DFT results

Li2AgSb [Cmcm] / DFT-PBE / volume 21 Å3/atom; vs measured: Li2AgSb (F-43m): volume 17.83 Å³/atom (diffraction)
CuAu-ordered InGaSb2, uniaxially strained by +1% along [110] / DFT-PBEsol / volume 32 Å3/atom
Sr2NbInO6 [Fm-3m], pressurized to 1.5 GPa / PET-OMat-S+D3(BJ) (machine-learned potential) / volume 14 Å3/atom; vs measured: Sr2NbInO6 (P21/c) at ambient pressure: volume 13.36 Å³/atom (diffraction)
wurtzite InN / PET-MAD-S 1.6 (machine-learned potential) / volume 16 Å3/atom; vs measured: volume 15.39 Å³/atom (diffraction)